DFT results

## hexagonal-diamond germanium
PET-MAD-S 1.6 (machine-learned potential) results
volume per atom: 23.0 Å^3/atom
experiment: Ge (Fd-3m): volume = 22.64 Å³/atom (298 K, diffraction)

## LiNaBr2 (P4/mmm)
AM05 results
remark: doubtful: it includes the strain energy of another functional's geometry
ΔEf: -1.51 eV atom⁻¹

## rhombohedral SrAl2NbO6 (strontium aluminum niobium oxide) (No. 155)
r2SCAN meta-GGA results
D_calc: 5.388 g/cm^3
mean NN distance: 1.951 Å
lattice constant a: 5.234 Å
cell parameter along the c axis: 12.88 Å
mean bond length between the Nb site and its 3 nearest neighbours: 2.023 Å

## GaAl2N3 (P-3m1), +1.2% biaxial strain in the (0001) plane
DFT (PBE) results
calculated E_gap: 1.97 eV
experiment: GaAl2N3 (alloy, P63mc): band gap = 4.87 eV (film, optical transmittance and reflectance)